Computed values

CdCl2-type CoCl2, two-dimensional (2D) nanosheet, 4 layers thick by rVV10 → cleavage energy 0.29 J m⁻²
WS2 (P63/mmc, #194), two-dimensional (2D) nanosheet, 4 layers thick by HSE06@PBE → ionization energy 5.27 eV; vs expt.: WS2 (R3m): ionisation energy 5.74 eV (film, 1 layer)
Mo2RuCo (P4/mmm, #123) by PBEsol → lattice constant a 2.682 Å, lattice constant c 7.477 Å
Ta2PdS6 (C2/m, #12), two-dimensional (2D) nanosheet, 2 layers thick by vdW-DF-cx → vacuum work function 5.58 eV
Ag (Fm-3m), Li substituting for Ag, 3.7% Li by PBE → lattice constant a 4.140 Å, average of the 12 shortest interatomic distances from the doping site 2.908 Å, relative change in mean atomic volume -0.688 %
MgIn2TiN4 (P-6m2, #187) by PET-OMAD-S (machine-learned potential) → shear modulus (VRH average) 50.28 GPa, E_VRH 136.0 GPa, c11 231.0 GPa, c12 179.3 GPa, c13 94.55 GPa, c33 207.8 GPa
beta-Lu2Si2O7, (110) surface plane, film thickness 15.8 Å by PBEsol → ionization energy 6.62 eV
1T-HfS2 (P-3m1), sheet, 2 layers by PBEsol → electron affinity 5.31 eV
YInN2 (P4/mmm, #123), (110) surface plane, film thickness 4.8 Å by PBE (remark: doubtful) → average DOS within approximately ±0.2 eV of the Fermi level 0.108 states/eV per atom
cubic perovskite BaSnO3, neutral vacant oxygen site, 40-atom cell, μi = μi(pure element) by SevenNet-l3i5 (machine-learned potential) → E_f 3.67 eV
W3Ag (Cmmm, #65) by PW91 → average DOS within approximately ±0.2 eV of the Fermi level 0.602 states/eV per atom, avg. Fermi velocity vF 5.518 10⁵ m/s
WMoSe3Te (P3m1, #156), neutral selenium-on-tungsten antisite defect (next to 6 Se), 36 atoms/cell by SCAN (remark: doubtful) → total magnetic moment per cell 0.122 μ_B, maximum atom-resolved spin moment 0.060 μ_B
Mg3ZnN (R-3m, #166), neutral carbon in an interstitial position, 40-atom cell, μi = μi(pure element) by LDA (remark: doubtful: it includes the strain energy of another functional's geometry) → E_f 1.84 eV
Ti3NbAl2C2 (P3m1), S substituting for C (next to 3 Nb and 3 Ti), 1 in 8 by r²SCAN+SOC (remark: doubtful: it includes the strain energy of another functional's geometry) → ΔE_sub 0.73 eV
black As, two-dimensional (2D) nanosheet, 3 layers thick by LDA (VWN) → average DOS within approximately ±0.2 eV of the Fermi level 0.080 states/eV per atom
TiSnS3Se (P3m1), neutral S vacancy (site 2 of 3), under +1.6% of biaxial strain in the (0001) plane, 24-atom cell by PBE+D3(BJ) → average nearest-neighbor outward relaxation at the defect site 0.303 Å, largest displacement magnitude among host-lattice atoms 0.306 Å